Computed values

Ni2Si in Fm-3m, #225, constrained to the Pd2Si lattice
functional: WC
magnetic moment: 0.00 μB per atom

rock-salt LaS
functional: DFT (LDA)
volume: 24.2 Å³ per atom
measured: volume = 25.08 Å³/atom (diffraction)